Computed values

CoIn intermetallic (#221) by WC => density of states within about 0.2 eV of the Fermi energy 0.694 states/eV per atom, average electron speed at the Fermi level 3.799 10⁵ m/s, spin polarization around the Fermi energy 27.50 %, maximum local spin moment 0.438 μB
L12 Mn$_{3}$Ge (#221), uniaxially strained by +1.2% along [001] by r2SCAN => density of states within about 0.2 eV of the Fermi energy 0.621 states/eV per atom, average electron speed at the Fermi level 2.916 10⁵ m/s, spin polarization around the Fermi energy -41.12 %, maximum local spin moment 3.256 μB, total energy per atom referenced to zero strain 0.857 meV/atom, axial stress under uniaxial loading (tensile positive) 1.744 GPa; vs experiment: unstrained Mn3Ge (Pm-3m): ordered moment = 0.87 μB (powder, for Mn, saturation magnetisation per Mn)
AgCdVSO3 (P1) by PBEsol => ρ 4.812 g/cm3, mean nearest-neighbour (NN) spacing 1.919 Å, a 5.102 Å, b lattice parameter 5.354 Å, Cd-site bond length averaged over the 3 nearest neighbours 2.204 Å
RbLaIn$_{2}$Br$_{6}$ (rubidium lanthanum indium bromide) (#146) by PBEsol => low-frequency dielectric constant 10.9
BeS (beryllium sulfide) (#164) by PBEsol+D3(BJ) (remark: without LO-TO splitting) => top zone-centre optical mode 611 cm⁻¹
Ni$_{2}$Te (nickel telluride) (#194) by MACE-MPA-0 (machine-learned potential) => ΔE$_{f}$ 0.01 eV/atom
MnCu intermetallic (#123) by LDA => net spin moment 0.00 Bohr magnetons per atom
Cu$_{2}$MgGeSe$_{4}$ (#121), uniaxially strained by -3% along [001] by PBEsol => lowest q = 0 optical phonon frequency ν$_{opt}$ (minus sign if imaginary) 48.48 cm⁻¹